r²SCAN+rVV10 predicts that Rb2SnI6 (rubidium hexaiodostannate) (Fm-3m) has a dE_g/dP of -196 meV/GPa, a theoretical band gap volume deformation potential of 2.85 eV, a theoretical direct-gap volume deformation potential aV of 2.85 eV and an incompressibility K of 14.6 GPa.
r²SCAN+rVV10 gives La3AsNS (P21/m) a density of states at the Fermi level of 0.36 per eV per atom.
r2SCAN predicts that CaPtZn2 (Pnma) has an interband contribution to ε2 at 0.5 eV of 71, an interband contribution to ε2 at 0.75 eV of 48, an interband contribution to ε2 at 1 eV of 30, an interband contribution to ε2 at 1.25 eV of 24, an interband contribution to ε2 at 1.5 eV of 21 and an interband contribution to ε2 at 2 eV of 15.
r2SCAN gives Sc8Ru2Pd (Imm2) (remark: metallic, and in good metals electrons carry most of the heat) a ratio of bulk to shear moduli (K/G) of 4.25, a vl of 4.82 km/s, a transverse elastic wave velocity vt of 2.04 km/s, a Debye velocity of 2.31 km/s, a Debye temperature (ΘD) of 252 K and a minimum lattice thermal conductivity κ_min of 0.66 W/(m·K).
r²SCAN+U gives ZnVO3 (Pnma) a C44 of 96.1 GPa, a C55 of 128 GPa and a C66 of 79.7 GPa.
r²SCAN+rVV10 predicts that C12H14CdCl2N2 (P21/c) has a formation enthalpy of -0.20 eV per atom.
r2SCAN predicts that La9Ru2Ir4 (P-3c1) has a theoretical Eg^SOC of 0.00 eV.
r2SCAN gives AuAlS2 (R-3m) an effective mass of electrons in the (001) plane of 0.28 m_e and an electron m* (∥ c) of 0.46 m_e.
r²SCAN+U shifted to the HSE06 gap predicts that SrMnO3 (strontium manganite) (P63mc) has a RI at 589 nm (polarization ⊥ c) of 2.12 and a c-axis refractive index at 589 nm of 2.42.
r2SCAN gives Cu2CoSnSe4 (copper cobalt tin selenide) (I-42m) a dE_g/dP of 3.8 meV/GPa, a theoretical band gap volume deformation potential of -0.25 eV, a theoretical direct-gap volume deformation potential aV of -1.25 eV, a d ln M/d ln V of 0.25 and an incompressibility K of 64.9 GPa. Experiment gives it a bulk modulus of 51.2 GPa (stannite, ceramic, 300 K, ultrasonic).
r2SCAN gives Mg3AuBi (P21/m) an interband contribution to ε2 at 3 eV of 15 and an interband contribution to ε2 at 5 eV of 4.2.
r2SCAN predicts that YbCuGa3 (C2/m) has a Ga 4s PDOS per atom integrated over occupied states of 1.0, a Ga 4s-band center vs. EF (occupied states) of -6.60 eV, a Ga 4p PDOS per atom integrated over occupied states of 2.2 and a Ga 4p-band center vs. EF (occupied states) of -3.44 eV.
r2SCAN gives SrHfP2 (R-3m) a DOS(EF) (with SOC) of 0.09 per eV per atom.
HSE06 gives Rb6BaBr8 (Fm-3m) a theoretical bandgap energy of 5.66 eV.
r²SCAN+rVV10 predicts that HgAsS2Br (P21/m) has an electron band mass of 0.18 m_e.
r2SCAN predicts that LaCu2ZnGa (I-4m2) has a theoretical bandgap energy of 0.00 eV.